MgCd$_{2}$GeTe$_{4}$ in #82 was studied in hybrid DFT (HSE06), where its computed band gap equals 1.65 eV.
Within hybrid DFT (HSE06), 4H-indium monoarsenide in #186 is found to have a computed band gap of 0.45 eV. In the lab, InAs (F-43m) shows a band gap of 0.36 eV.
Within DFT (r2SCAN), Sr$_{2}$Hf$_{2}$Ta$_{4}$N$_{9}$ in #12 is found to have a computed band gap of 0.00 eV.
GaAl3As4 in P-43m was studied in G0W0 with spin-orbit coupling, where its computed band gap equals 2.08 eV. In the lab, Ga0.25Al0.75As (alloy, F-43m) shows a band gap of 2.0 eV (300 K, indirect, Schottky barrier photoresponse).
RbSiH$_{2}$F$_{3}$ in #160 was studied in hybrid DFT (HSE06), where its computed band gap equals 7.82 eV.
Ca$_{15}$AgIn$_{31}$GeO$_{64}$ in #160 was studied in hybrid DFT (HSE06), where its computed band gap equals 2.23 eV.
Within hybrid DFT (HSE06), RaSnO$_{3}$ in #221 is found to have a computed band gap of 2.18 eV.
Within hybrid DFT (HSE06), dibismuth triselenide in #150 is found to have a computed band gap of 0.91 eV. When Bi2Se3 (trigonal layered, R-3m) is measured, the band gap is 0.2 eV (optical measurement).
Within r2SCAN+rVV10, SrLa$_{2}$O$_{2}$ in #139 is found to have a computed band gap of 0.00 eV.
Within DFT (r2SCAN), Ba3Y2H12 in P4/mbm is found to have a computed band gap of 2.71 eV.
Within hybrid DFT (HSE06), Rb(HNO$_{3}$)$_{3}$(NO$_{3}$) in #146 is found to have a computed band gap of 5.37 eV.
Within hybrid DFT (HSE06), ZrOS in P213 is found to have a computed band gap of 3.54 eV.
Within hybrid DFT (HSE06), Ti$_{3}$O$_{3}$N$_{2}$ in #63 is found to have a computed band gap of 2.78 eV.
Sr$_{2}$Si$_{3}$O$_{8}$ in #14 was studied in hybrid DFT (HSE06), where its computed band gap equals 6.13 eV.
tetragonal strontium titanium trioxide in #140 was studied in DD-r2SCANH with spin-orbit coupling, where its computed band gap equals 3.81 eV. Experimentally, it has a band gap of 3.22 eV (perovskite, single crystal, 8 K, photoluminescence).
Ge$_{2}$TeI$_{2}$ in #166 was studied in G0W0 with spin-orbit coupling, where its computed band gap equals 1.45 eV.